Simulation summary

- ScNb3N4 (Pm-3m): DFT (r2SCAN) E_form -1.41 eV/atom
- Po2Te3 (P3m1): r²SCAN+rVV10 E_form -0.01 eV/atom
- FeSi-type RuSi: DFT (r2SCAN) E_form -0.66 eV/atom; vs lab value: RuSi (phase not stated): formation enthalpy = -84.5 kJ/mol (298 K)
- orthorhombic GaP₂ (#36): DFT (r2SCAN) E_form -0.23 eV/atom
- TiV6O17 (C2/m): r²SCAN+D4 E_form -2.56 eV/atom
- orthorhombic GeS₂ (#55): r²SCAN+rVV10 E_form -0.36 eV/atom; vs lab value: GeS2 (P21/c): formation enthalpy = -125 kJ/mol (at 298 K, by fluorine bomb calorimetry)
- rhombohedral Li₆RbSbO₆ (#166): DFT (r2SCAN) E_form -2.01 eV/atom
- monoclinic LiSi₃As₃ (#12): r²SCAN+rVV10 E_form -0.23 eV/atom
- cubic ZrSc₃S₄ (#221): DFT (r2SCAN) E_form -1.97 eV/atom
- orthorhombic CaLiN (#33): DFT (r2SCAN) E_form -0.74 eV/atom; vs lab value: CaLiN (Pnma): formation enthalpy = -217 kJ/mol (powder, high-temperature oxide melt drop solution calorimetry)
- rhombohedral Co₂CuAgO₄ (#166): r²SCAN+U E_form -1.00 eV/atom
- trigonal Al₂PSe (#164): r²SCAN+rVV10 E_form -0.74 eV/atom
- cubic Al₃Ga (#221): revTPSS E_form 0.00 eV/atom
- LuSc2Ir3 (Cmmm), no spin: DFT (r2SCAN) E_form -1.07 eV/atom
- Ti4N3 (R-3m): DFT (r2SCAN) E_form -1.73 eV/atom
- BaCaCdSb2 (Cmc21): r²SCAN+rVV10 E_form -1.07 eV/atom
- tetragonal AlSb (#113): r²SCAN+rVV10 E_form -0.06 eV/atom; vs lab value: AlSb (cubic, F-43m): formation enthalpy = -50.2 kJ/mol, or -0.26 eV/atom (298 K)
- rhombohedral Al₄Si (#166): DFT (r2SCAN) E_form 0.13 eV/atom
- cubic ZnCuSc₂ (#225): r²SCAN+rVV10 E_form -0.32 eV/atom
- MgSb2Se2S2 (Pnma): DFT (r2SCAN) E_form -0.65 eV/atom
- Mn2CoNi4Cu (I4/mmm): DFT (r2SCAN) E_form -0.12 eV/atom
- hexagonal Sn₃Ba (#194): DFT (r2SCAN) E_form -0.49 eV/atom; vs lab value: formation enthalpy = -189 kJ/mol (from Ba and grey Sn)
- orthorhombic Mo₂O₁₁P₂ (#42): DFT (r2SCAN) E_form -2.16 eV/atom
- tetragonal ZnCuSe₂ (#115): DFT (r2SCAN) E_form -0.50 eV/atom
- Rb2PdSnTe4 (I4/mcm): r²SCAN+rVV10 E_form -0.71 eV/atom
- rhombohedral BiAgP₂Se₆ (#146): DFT (r2SCAN) E_form -0.25 eV/atom
- Y2PSe (P4/mmm): r²SCAN+rVV10 E_form -2.03 eV/atom
- rhombohedral WNb₄Ti₃C₈ (#166): DFT (r2SCAN) E_form -0.71 eV/atom
- TlSe-type GaInSe₂ (#140): r²SCAN+rVV10 E_form -0.58 eV/atom
- monoclinic Ni₅Mn₅Li₃Ge₅ (#5): DFT (r2SCAN) E_form -0.34 eV/atom
- rhombohedral Bi₃TlTe₂I₆ (#166): r²SCAN+rVV10 E_form -0.42 eV/atom
- orthorhombic GaAu (#62): r²SCAN+rVV10 E_form -0.21 eV/atom